First-principles data

Formula, Space group, Method, Remark, Top optical phonon [cm⁻¹], experiment
orthorhombic ordered Si0.5Ge0.5, #69, LDA, without LO-TO splitting, 489, "Si0.5Ge0.5 (diamond-type random alloy, Fd-3m): highest zone-centre phonon = 490 cm⁻¹ (film, 300 K, Raman scattering)"
tetragonal RhCo2Sn, #123, r2SCAN, without LO-TO splitting, 231, -